AM05 run on niobium phosphide (NbP) [I41md, tetragonal] finished: bulk modulus B0 = 205 GPa; vs experiment: bulk modulus 207 GPa (synchrotron XRD in a diamond anvil cell)